La2LuAlO6 (P2_1/c) by DFT (PBEsol) → K0 170 GPa
Tl6WO12 (R-3) by PET-OMAD-S (machine-learned potential) → atomic volume 14 A^3/atom
K2HgGeSe4 (I-42m) by PET-OMAD-S (machine-learned potential) → G_Hill 10.81 GPa, modulus of elasticity (Hill average) 27.86 GPa, c11 37.70 GPa, c12 13.00 GPa, c13 8.46 GPa, c33 66.66 GPa
ZrNiCuSi2 (I-4m2) by DFT (PBEsol) → atomic volume 14 A^3/atom
Ga4B3As7 (R3m) by HSE06 hybrid DFT → electron effective mass m* 0.16 m0
Au2CrO2 (P-3m1), at the lattice parameters of Ag2CrO2 by r2SCAN+rVV10 → spin polarization near the Fermi level 85.09 %, maximum site-projected spin moment 2.415 μB
L21 MnCo2Al, under biaxial strain of +1.6% in the (001) plane, other dimensions fixed by r2SCAN meta-GGA → magnetic moment per atom 1.1 μ_B/atom; vs experiment: unstrained MnCo2Al (Fm-3m): saturation moment per atom 1 μB
Cu2HgSnTe4 (I-42m), shear strain of +2.25% between the [110] and [001] directions by MACE-MPA-0 (machine-learned potential) (remark: without LO-TO splitting) → top zone-centre optical mode 166 cm-1
RbLiSe (P4/nmm), on the lattice of KLiSe by HSE06 hybrid DFT → theoretical band gap Eg 3.8 eV
K2CdCl4 (C2/m) by PET-OMAD-S (machine-learned potential) → formation energy per atom -1.6 eV/atom
HfSiO4 (I41/amd), +4.5% shear strain between [110] and [001] by r2SCAN meta-GGA → average nearest-neighbour interatomic distance 1.699 Å, shortest center-to-vertex distance in the O coordination polyhedron 1.616 Å, d_max from O to its first coordination shell 1.631 Å
Hf3CN2 (Immm) by DFT (PBEsol) → formation energy per atom -1.6 eV/atom
Ba2ZnCuAl6 (R-3m) by r2SCAN meta-GGA → density of states within about 0.2 eV of the Fermi energy 0.482 states/eV per atom
tetragonal SrCuO2, uniaxial strain ε = +3.6% along [110] by LAK → density of states within about 0.2 eV of the Fermi energy 0.190 states/eV per atom, ⟨vF⟩ 6.505 10⁵ m/s, strain energy Es 13.24 meV atom⁻¹, stress along the uniaxial loading direction (positive for tension) 9.103 GPa
ZrTiSnS6 (P3m1), -1% uniaxial strain along [11-20] by r2SCAN+D3(BJ) → lowest ω_opt(Γ) (< 0 if imaginary) 23.94 cm-1
CaNi4O8 (R-3m), (0001) biaxial strain, ε = +1.5% by SevenNet-l3i5 (machine-learned potential) (remark: without LO-TO splitting) → top zone-centre optical mode 543 cm-1
Sr2Mg2SiGe (P4mm), -2.25% strain along [110], no Poisson relaxation by HSE06 hybrid DFT → density of states within about 0.2 eV of the Fermi energy 0.034 states/eV per atom, strain energy Es 4.045 meV atom⁻¹, stress along the uniaxial loading direction (positive for tension) -2.280 GPa
KTlZn2F6 (Fm-3m) by TM (remark: doubtful) → hole effective mass (harmonic mean over directions) 1.417 m0
VBiO5 (C2/c) by DFT (PBEsol) → lowest ω_opt(Γ) (< 0 if imaginary) 30.68 cm-1
BaZnO2 (Cmcm), P = 10 GPa by DFT (PBEsol) → lowest ω_opt(Γ) (< 0 if imaginary) 96.90 cm-1, Tr(κL)/3 at 300 K 7.125 W/(m·K), average lattice thermal conductivity of the isotopically pure crystal at 300 K 7.194 W/(m·K)
CaLaAsSe (R3m) by HSE06 hybrid DFT → theoretical direct band gap 1.819 eV
Ba2Se2S (Cmc2_1) by DD-r2SCANH → theoretical band gap Eg 3.0 eV
Y2Ti2SiGe (Imma) by DFT (PBEsol) → longitudinal wave velocity of the polycrystalline aggregate 5.601 km/s, polycrystalline shear wave velocity 3.105 km/s, Debye temperature ΘD from the average sound velocity 378.4 K
ScPt2Al (P63/mmc), on the lattice of ScPt2Sn by DFT (PBEsol) → room-temperature resistivity 27 μΩ·cm
Sr2Ni3 (P-3m1) by MS2 (remark: doubtful: it includes the strain energy of another functional's geometry) → formation energy per atom 0.0 eV/atom
BeCN2 (I-4m2), +1% uniaxial strain along [001] by DFT-LDA → strain energy Es 1.138 meV atom⁻¹, stress along the uniaxial loading direction (positive for tension) 4.343 GPa
CaAg2SnSe4 (I-4) by DFT (PBEsol) → lowest ω_opt(Γ) (< 0 if imaginary) 18.15 cm-1
Sb4Se4BrCl3 (P3m1), uniaxial strain ε = -2.4% along [1-100] by rVV10 (remark: without LO-TO splitting) → top zone-centre optical mode 211 cm-1
AgAl3As2Te2 (P-4m2) by r2SCAN meta-GGA → electron effective mass m* 0.39 m0
ilmenite CoTiO3 by HSE06 hybrid DFT → maximum site-projected spin moment 2.707 μB; vs experiment: ordered moment 3.08 μB (ilmenite, for Co, 1.5 K, neutron powder diffraction)
Na2TlAsSe4 (I-42m) by r2SCAN meta-GGA → formation energy per atom -0.7 eV/atom
ordered Mg0.2Cd0.8O (I4/m) by HSE06 hybrid DFT → atomic volume 12 A^3/atom